DFT results

| crystal | space group | system | expt. | method | remark | CBM effective mass [m₀] |
|---|---|---|---|---|---|---|
| monoclinic F2LiRb | #15 | uniaxial strain ∥ [100]: +1% | - | GGA-PBE | - | 0.54 |
| β-MgCl2 | P-3m1 | - | - | r²SCAN | - | 0.38 |
| TaSbO5 | I4mm | - | - | LDA+U | - | 0.94 |
| trigonal C5Si4Ti | #156 | - | - | GGA-PBEsol | - | 1.18 |
| monoclinic GaInN6Sc4 | #12 | under biaxial strain of -4.5% in the (001) plane | - | DFT-LDA | doubtful | 0.44 |
| monoclinic HfO4Ti | #12 | +4.5% biaxial strain in (001), no Poisson relaxation | - | GGA-PBEsol | - | 2.76 |
| rock-salt BrCu | - | - | BrCu (F-43m): electron mass 0.21 m_e (quoted handbook value) | r²SCAN | - | 0.33 |
| α-Li2O | - | at 4.5 GPa | - | r²SCAN | - | 0.50 |
| tetragonal H2O | #102 | uniaxial [001] strain of +3.6%, laterally clamped | - | rev-vdW-DF2 | - | 0.46 |
| trigonal Hf2S6Zr | #164 | shear strain of +3% between the [11-20] and [1-100] directions | - | optB88-vdW | doubtful | 0.59 |
| WMoSe4 | P-6m2 | +0.8% biaxial strain in the (0001) plane | - | TASK | doubtful | 0.73 |
| HfSiO4 | P-421m | at 2.5 GPa | - | r²SCAN | - | 1.60 |
| trigonal C4HfSi3 | #156 | at 15 GPa | - | GGA-PBE | doubtful | 0.81 |
| Ba2OsGaO6 | Fm-3m | - | - | r²SCAN | not the ground state | 1.22 |
| HfGeO4 | P-4m2 | - | - | GGA-PBEsol | - | 0.25 |
| orthorhombic La3N3O4Si2 | #71 | under biaxial strain of +0.75% in the (001) plane | - | vdW-DF-cx | - | 0.50 |
| trigonal AlGaInP3 | #156 | - | - | mBJ | - | 0.20 |
| tetragonal BiHf2LiO6 | #121 | at 8 GPa | - | GGA-PBE | - | 0.43 |
| demicheleite-(Br) (BiSBr) | Pnma | - | - | PBE+D3 | - | 0.39 |
| CdInGaS4 | P222 | - | - | r²SCAN+rVV10 | - | 0.21 |
| matlockite-type BaClF | - | uniaxial [110] strain of +1%, laterally clamped | - | GGA-PBE | - | 0.58 |
| Cd2ZnCl6 | P-3m1 | - | - | PBE+D4 | - | 0.37 |
| tetragonal InLi5N2Te | #123 | - | - | DFT-LDA | - | 0.22 |
| Ga4Al2P3As3 | P3m1 | -1% uniaxial strain along [11-20] | - | DFT-LDA | - | 0.11 |